Simulation summary

W4NbMo5 (#123); PET-OMat-S (machine-learned potential); minimum optical phonon frequency ω_min at the Γ point (imaginary modes negative): 56.07 cm-1
Hg2PbSiP4 (#82); AM05; computed VBM–CBM gap: 0.00 eV
Co2AgCu (#8); HSE06 (remark: doubtful: it includes the strain energy of another functional's geometry); formation energy from the elements: 0.09 eV per atom
Sc3C2 (#166), 5 GPa; r2SCAN; atomic volume: 15.9 Å³ per atom
Na2PbI4 (#74), ordering with Imma symmetry, 46% of pairs unlike; PBEsol; formation energy from the elements: -1.12 eV per atom
In3GaP2As2 (Cmm2); r2SCAN; computed direct gap Eg,dir: 0.648 eV
KCN (#9), 0.5 GPa; HSE06; computed VBM–CBM gap: 6.88 eV
NpSO5, freestanding sheet; PBEsol+U+D3(BJ); computed VBM–CBM gap: 2.08 eV
V2Ni3Pd3 (Fmmm); r2SCAN; magnetic moment per atom: 0.30 μ_B/atom
ordered Sr0.5Ca0.5Sn2 (#10); PBEsol (remark: doubtful); DOS within ~0.2 eV of EF: 0.147 states/eV per atom
ordered Cd0.8Hg0.2S0.8Te0.2 (#8), biaxial ε∥ = -0.8%, (001) plane; HSE06; atomic volume: 27.2 Å³ per atom
CuAl2O4 (Fd-3m), at 6 GPa; PBEsol; atomic volume: 9.2 Å³ per atom [lab value: CuAl2O4 (Fd-3m) at ambient pressure: volume 9.40 Å³/atom (diffraction)]